Simulation summary

tetragonal Al3 Cu1 Ir1 Ni1(110) surface (space group P4mm), 6.3-Å-thick slab
functional: BLYP
calculated electronic band gap: 0.00 eV

Ca10ZnCdO12 (space group C2/m)
functional: PBE+U
calculated electronic band gap: 3.22 eV

monoclinic Mo1 N5 Ti4(100) surface (space group C2/m), 12.9-Å-thick slab
functional: DFT-PBEsol
calculated electronic band gap: 0.00 eV

orthorhombic iridium monosilicide(001) surface, 12.6-Å-thick slab
functional: DFT (LDA)
calculated electronic band gap: 0.00 eV

orthorhombic Co1 Fe1 Te2(100) surface (space group Imm2), 5.9-Å-thick slab
functional: DFT-PBEsol
calculated electronic band gap: 0.00 eV

I-copper tungsten sulfide, free-standing 2D crystal, 3L
functional: DFT-HSE06
calculated electronic band gap: 2.37 eV
experiment: Cu2WS4 (I-42m): optical gap = 2.1 eV (roughly, at an unstated temperature, by diffuse reflectance, on a powder)

tetragonal ordered HfSn0.5Si0.5O4 (space group I-4m2)
functional: AM05
calculated electronic band gap: 3.32 eV

cubic ordered Rb0.25Na0.75F (space group Pm-3m)
functional: AM05
calculated electronic band gap: 4.84 eV